{"compound": "ordered Hf0.75Zr0.25O2", "space_group": "Amm2, orthorhombic", "system": "biaxial ε_∥ = +1.6%, (100) plane", "method": "GLLB-SC", "calculated band gap [eV]": 7.60}
{"compound": "WS2", "space_group": "P63/mmc", "system": "-1.2% biaxial strain in the (0001) plane", "method": "r2SCAN meta-GGA", "calculated band gap [eV]": 1.01, "measured": "unstrained WS2 (layer-type, P63/mmc): band gap 1.35 eV"}
{"compound": "ScNiO3", "space_group": "P4mm", "system": "at 3 GPa", "method": "DFT (PBEsol)", "density of states N(E) averaged over approximately E_F ± 0.2 eV [states/eV per atom]": 0.281}
{"compound": "Tl2Fe2O3 (thallium iron oxide)", "space_group": "P21/c, monoclinic", "method": "r2SCAN meta-GGA", "largest atomic spin magnetic moment [μ_B]": 3.520}
{"compound": "Hf3ZrCN3", "space_group": "I4mm, tetragonal", "method": "MACE-MPA-0 (machine-learned potential)", "single-crystal elastic constant C44 [GPa]": 146.2, "polycrystalline Poisson's ratio ν (Hill average)": 0.254, "longitudinal sound speed in the polycrystalline material [km s⁻¹]": 6.572, "polycrystalline transverse sound velocity [km s⁻¹]": 3.773, "Debye temperature derived from elastic moduli [K]": 546.2}
{"compound": "Mg2HgSeTe2", "space_group": "I-4m2", "system": "+3.6% biaxial strain in the (001) plane", "method": "DFT (PBE)", "calculated band gap [eV]": 0.67}
{"compound": "Co3PtSi8 (cobalt platinum silicide)", "space_group": "C2/m, monoclinic", "system": "at the lattice parameters of Co3NiSi8", "method": "DFT (PBEsol)", "calculated band gap [eV]": 0.00}
{"compound": "B2PN", "system": "sheet, -3% biaxial strain in its plane", "method": "DFT (PBEsol)", "strain-induced change in total energy [meV/atom]": 53.73, "mean in-plane 2D stress (positive = tensile) [N/m]": -8.609}
{"compound": "Al3P2As", "space_group": "P3m1, trigonal", "system": "biaxial ε_∥ = -0.8%, (0001) plane", "method": "GW (G₀W₀@LDA)", "calculated band gap [eV]": 1.76}
{"compound": "barium dititanate", "space_group": "C2/m, monoclinic", "system": "biaxial ε_∥ = +1.5%, (001) plane", "method": "DFT (PBE)", "atomic volume [Å^3/atom]": 13.2, "measured": "unstrained BaTi2O5 (C2/m): volume 12.68 Å³/atom (diffraction)"}
{"compound": "PZT 50/50", "space_group": "P4/mmm, tetragonal", "system": "initial space group P4/mmm", "method": "PBEsol0", "remark": "doubtful: the step to a band edge, which was taken from another method's bands, may not hold here", "calculated band gap [eV]": 4.17}
{"compound": "In2GaAs3", "space_group": "I-4m2", "system": "+3% biaxial strain in the (001) plane, other dimensions held", "method": "DFT (PBEsol)", "mean nearest-neighbour distance [angstrom]": 2.608, "minimum first-shell distance around As [angstrom]": 2.550, "longest As bond length in the first coordination shell [angstrom]": 2.672}
{"compound": "fluorite-type cobalt disilicide", "space_group": "Fm-3m, cubic", "system": "biaxial ε_∥ = -2.25%, (111) plane", "method": "PET-OMAD-S (machine-learned potential)", "strain-induced change in total energy [meV/atom]": 13.13, "direction-averaged in-plane stress σ_ip (positive for tension) [GPa]": -6.604}
{"compound": "tungsten diselenide", "system": "nanosheet, in-plane ε_xx = ε_yy = +4%", "method": "DFT (PBEsol)", "mean nearest-neighbour distance [angstrom]": 2.551, "out-of-plane distance between the outermost atoms [angstrom]": 3.254, "minimum first-shell distance around W [angstrom]": 2.551, "longest W bond length in the first coordination shell [angstrom]": 2.551}
{"compound": "Ni-Co-Pd compound Ni2CoPd", "space_group": "P-6m2, hexagonal", "method": "PW91", "density of states N(E) averaged over approximately E_F ± 0.2 eV [states/eV per atom]": 1.268, "⟨v_F⟩ [10⁵ m/s]": 2.699, "spin polarization P close to the Fermi level [%]": -70.97, "largest atomic spin magnetic moment [μ_B]": 1.836}
{"compound": "ordered ReSe0.25Te1.75", "space_group": "P3m1, trigonal", "method": "r2SCAN meta-GGA", "net magnetic moment μ [μB per atom]": 0.28}
{"compound": "Cd3HgS3Se", "space_group": "Pm, monoclinic", "method": "Stillinger-Weber (force field)", "atomic volume [Å^3/atom]": 25.6}
{"compound": "Al3As2PO12", "space_group": "C2", "system": "+1.6% uniaxial strain along [001]", "method": "DFT (PBE)", "longest O bond length in the first coordination shell [angstrom]": 1.771, "avg. transverse strain ε_T [%]": -0.348}
{"compound": "AlB3N4", "space_group": "Imm2, orthorhombic", "method": "PBE+D3(BJ)", "remark": "doubtful", "conduction-band effective mass [m₀]": 0.94}
{"compound": "Ag-Cu-Co-Sn compound AgCuCoSn", "space_group": "F-43m, cubic", "method": "DFT-LDA", "remark": "doubtful: it includes the strain energy of another functional's geometry", "formation energy per atom [eV atom⁻¹]": 0.20}
{"compound": "Ga2AlBN4", "space_group": "Pm, monoclinic", "method": "mBJ", "calculated band gap [eV]": 3.98}
{"compound": "boron nitride", "space_group": "P-6m2, hexagonal", "system": "+1% uniaxial deformation along [11-20], cell otherwise fixed", "method": "rev-vdW-DF2", "remark": "without LO-TO splitting", "highest optical phonon frequency at Γ [cm-1]": 1324, "measured": "unstrained BN (hexagonal, AA' stacking, P63/mmc): highest zone-centre phonon 1366 cm⁻¹ (Raman spectroscopy)"}
{"compound": "K2AgCoF6 (potassium silver cobalt fluoride)", "space_group": "Fm-3m, cubic", "method": "MACE-MPA-0 (machine-learned potential)", "incompressibility [GPa]": 35}
{"compound": "ordered PtSi0.25Ge0.75", "space_group": "Pm, monoclinic", "system": "biaxial ε_∥ = +3%, (001) plane", "method": "LDA+SOC", "density of states N(E) averaged over approximately E_F ± 0.2 eV [states/eV per atom]": 0.279}